Computed values

trigonal ordered Hg0.125Zn0.875Te (P3m1) was studied in PBEsol, where its lowest Γ-point phonon frequency excluding acoustic modes (imaginary reported as negative) equals 17.10 1/cm, its isotropic average of the lattice thermal conductivity tensor at room temperature equals 3.208 W/m-K, its κL perpendicular to c at room temperature equals 3.880 W/m-K and its mean phonon thermal conductivity κph at room temperature, excluding phonon-isotope scattering equals 3.284 W/m-K.

Within PBEsol, orthorhombic K2Li2TiSe4 (C222) is found to have a S-wave velocity of the polycrystalline material of 1.623 km s⁻¹ and a Debye temperature from elastic wave velocities of 181.6 K.

Within TM, Hf2RhAu3 (P4mm) is found to have a heat of formation of -0.65 eV per atom.

orthorhombic BaAuInGa2 (Imm2) (cell parameters taken from BaZnInGa2) was studied in r2SCAN-L, where its electronic density of states near the Fermi level (within about 0.2 eV) equals 0.389 states/eV per atom.

orthorhombic MnFe2Si3 (Cmmm) (cell parameters taken from MnFe2Ge3) was studied in HSE03, where its calculated bandgap equals 0.00 eV.

Within PET-OMat-S (machine-learned potential), BaRu2SiP (I4mm) is found to have a heat of formation of -0.75 eV per atom.

tetragonal TaAg2In (P4mm) was studied in PBEsol (remark: without LO-TO splitting), where its top zone-centre optical mode equals 178 1/cm.

MgGa2 (R-3m) was studied in SevenNet-0 (machine-learned potential), where its VRH shear modulus G equals 11.32 GPa, its Hill-averaged Young's modulus equals 31.36 GPa, its C11 equals 52.39 GPa, its C12 equals 38.36 GPa, its C13 equals 42.38 GPa and its C33 equals 60.87 GPa.

Within r²SCAN, RbCsIn2Se4 (P-6m2) is found to have a calculated bandgap of 1.64 eV.

Within PET-OMAD-S (machine-learned potential), rhombohedral LaSr4 (R-3m) is found to have a C44 of 15.40 GPa, a VRH Poisson's ratio of 0.105, a polycrystalline longitudinal elastic wave velocity vl of 3.284 km s⁻¹, a S-wave velocity of the polycrystalline material of 2.181 km s⁻¹ and a Debye temperature from elastic wave velocities of 198.0 K.

Within HSE12s, zinc selenide is found to have a calculated smallest direct gap of 2.628 eV. As measured, it has a band gap of 2.7 eV (p-type).

orthorhombic PtAu (Pmmn) was studied in HISS, where its electronic density of states near the Fermi level (within about 0.2 eV) equals 0.565 states/eV per atom and its average electron speed at the Fermi level equals 5.815 10⁵ m/s.

HfPtPdCu (I-4m2) was studied in r2SCAN+SOC, where its electronic density of states near the Fermi level (within about 0.2 eV) equals 0.348 states/eV per atom and its average electron speed at the Fermi level equals 5.728 10⁵ m/s.

güggenite (MgCu2O3) was studied in HSE06, where its atomic volume equals 10.1 A^3/atom. Experimentally, MgCu2O3 (Pmmn) has a volume of 9.94 Å³/atom (diffraction).

Within r²SCAN, tetragonal Ba2Zn2AsSbF2 (P4mm) (remark: without LO-TO splitting) is found to have a top zone-centre optical mode of 261 1/cm.

Within r²SCAN, hexagonal CaAuGe (P-6m2) (cell parameters taken from BaAuGe) (remark: without LO-TO splitting) is found to have a top zone-centre optical mode of 161 1/cm.

Within MACE-MPA-0 (machine-learned potential), tetragonal Ag5Cu4 (I4/mmm) is found to have a heat of formation of 0.10 eV per atom.

Within r²SCAN, orthorhombic OsTeSe (Pmn2_1) (remark: without LO-TO splitting) is found to have a top zone-centre optical mode of 261 1/cm.

La2PtO2 (I4/mmm) was studied in SevenNet-l3i5 (machine-learned potential), where its atomic volume equals 20.1 A^3/atom.

triclinic KNaCdSiS2Se2 (P1) was studied in r²SCAN, where its calculated bandgap equals 1.90 eV.

Within r2SCAN+SOC, rhombohedral VZn3Ga3 (R-3m) is found to have a heat of formation of -0.12 eV per atom.

Within HSE06, monoclinic K3Sc3Te5Se (Cm) is found to have a calculated bandgap of 1.68 eV.

Within PBEsol, Ag2HgSnS2Se2 (C2) is found to have an atomic volume of 25.5 A^3/atom.

monoclinic CoPtCu10 (C2/m) was studied in LDA, where its magnetization M equals 0.09 μ_B/atom.

cubic Li9NSe3 (Pm-3m) was studied in HSE06, where its calculated bandgap equals 3.22 eV.

Within HISS, tetragonal Sc3Ru2Si (P4/mmm) is found to have a calculated bandgap of 0.00 eV.

Within BLYP, rhombohedral BaLa2Ni (R3m) is found to have an electronic density of states near the Fermi level (within about 0.2 eV) of 1.467 states/eV per atom and an average electron speed at the Fermi level of 1.742 10⁵ m/s.

Within r²SCAN, ZrSc2Pt3Pd3In3 (Imm2) is found to have an atomic volume of 17.6 A^3/atom.

rhombohedral silver indium telluride (R3m) was studied in PBEsol (remark: without LO-TO splitting), where its top zone-centre optical mode equals 179 1/cm. When AgInTe2 (I-42d) is measured, the highest zone-centre phonon is 168 cm⁻¹ (far-infrared reflectivity).

Within HSE06, trigonal SrRuTeO6 (P312) (at p = 5 GPa) is found to have a calculated bandgap of 1.87 eV.

monoclinic ordered Sn0.5Ge1.5C (Cm) (at p = 8 GPa) was studied in r²SCAN, where its atomic volume equals 15.4 A^3/atom.

Within LDA, monoclinic AgCdCl3 (C2/m) is found to have a heat of formation of -0.96 eV per atom.